DFT results

crystal	symmetry	system	experimental value	theory	remark	result
Li$_{2}$SrSnTe$_{2}$Se$_{2}$	Fmm2, No. 42	-	-	N12-SX	-	calculated band gap 1.7 eV
calcium titanium oxide (CaTiO$_{3}$)	Imma, No. 74	-	CaTiO3 (Pnma): band gap 3.62 eV	DFT (LDA)	-	calculated band gap 2.2 eV
diamond (carbon)	-	+2.25% shear strain between [001] and [110]	unstrained C (diamond, Fd-3m): electronic permittivity 5.76, refractive index 2.417 (white light)	DFT-r2SCAN	-	lowest optical phonon at the zone centre (negative if imaginary) 1293 cm⁻¹; mean electronic relative permittivity 5.788; long-wavelength refractive index (mean over directions) 2.406
SnBi$_{4}$S$_{7}$	P-3m1, No. 164	+2.4% uniaxial strain along [11-20], other dimensions held	-	DFT-HSE06	-	calculated band gap 1.0 eV
Sr$_{2}$IrH$_{5}$	I4mm, No. 107	+2.4% uniaxial strain along [001]	-	DFT (LDA)	-	lowest optical phonon at the zone centre (negative if imaginary) 113.6 cm⁻¹
SrCu$_{3}$O$_{4}$	Cmmm, No. 65	-	-	DFT-r2SCAN	-	lowest optical phonon at the zone centre (negative if imaginary) 123.1 cm⁻¹
Ti$_{2}$CoSi	F-43m, No. 216	on the lattice of Ti2CoGa	-	DFT-r2SCAN	-	mean distance to the nearest neighbour 2.638 Å; mean distance from the Si site to its 8 nearest neighbours 2.638 Å
PdAl$_{4}$Si	P4/mmm, No. 123	-	-	DFT-PBEsol	-	lowest optical phonon at the zone centre (negative if imaginary) 136.5 cm⁻¹
SrCuZn	P4/nmm, No. 129	-	-	r2SCAN+rVV10	-	energy of formation -0.1 eV/atom
CuSiSO$_{2}$	Pmc2$_{1}$, No. 26	at 4 GPa	-	r2SCAN+rVV10	-	density of states within about 0.2 eV of the Fermi level 0.289 states/eV per atom; spin polarisation near the Fermi level -71.23 %
Na$_{4}$OI$_{2}$	I4/mmm, No. 139	-	-	DFT-PBEsol	-	energy of formation -1.4 eV/atom
CoAl3	Cmcm	-	-	PET-OMAD-S (machine-learned potential)	-	bulk modulus 129 GPa
Cd$_{4}$SnGeO$_{8}$	C2/m, No. 12	-	-	DFT-PBEsol	-	shear modulus (Hill average) 41.66 GPa; Young's modulus (Hill average) 113.2 GPa; Poisson's ratio (Hill average) 0.358; longitudinal speed of sound in a polycrystal 5.245 km/s; transverse speed of sound in a polycrystal 2.464 km/s
Zn$_{2}$Y	Fd-3m, No. 227	-	-	MACE-MPA-0 (machine-learned potential)	-	volume 19 Å³/atom
W$_{6}$B$_{3}$C	Amm2, No. 38	-	-	MS-B86bl	-	volume 11 Å³/atom
nickel monoboride (NiB)	P6$_{3}$/mmc, No. 194	-	-	mBEEF	-	density of states within about 0.2 eV of the Fermi level 0.445 states/eV per atom; mean Fermi velocity 4.534 10⁵ m/s
B$_{2}$Al$_{4}$AsSb$_{5}$	P3m1, No. 156	+4.5% shear strain between [0001] and [1-100]	-	PET-OMAD-S (machine-learned potential)	without LO-TO splitting	top optical phonon 543 cm-1
TaNbCN	Pmm2, No. 25	-	-	DFT-PBEsol	-	phonon-limited resistivity at 300 K 21 μΩ cm
LiScSe$_{2}$	R-3m, No. 166	-	-	WC	-	calculated band gap 1.0 eV
In2NAs	P-4m2	-0.8% biaxial strain in the (001) plane	-	DFT-HSE06	-	calculated band gap 0.0 eV
Li3POSe3	Cm	-	-	DFT-PBEsol	-	hole mass (harmonic mean over directions) 0.991 m_e; shear modulus (Hill average) 13.40 GPa; Young's modulus (Hill average) 34.88 GPa; Poisson's ratio (Hill average) 0.302; longitudinal speed of sound in a polycrystal 3.766 km/s
PdGe	P213	-	PdGe (Pnma): volume 15.75 Å³/atom (diffraction)	DFT-PBEsol	-	volume 15 Å³/atom
BaFeZnF$_{6}$	P312, No. 149	-	-	TPSS	doubtful: it includes the strain energy of another functional's geometry	energy of formation -2.7 eV/atom
Ti$_{4}$CuGa	I422, No. 97	-	-	DFT-PBEsol	-	density of states within about 0.2 eV of the Fermi level 1.293 states/eV per atom; shear modulus (Hill average) 37.94 GPa; Young's modulus (Hill average) 103.8 GPa; elastic constant C11 176.1 GPa; elastic constant C12 97.90 GPa; elastic constant C13 112.9 GPa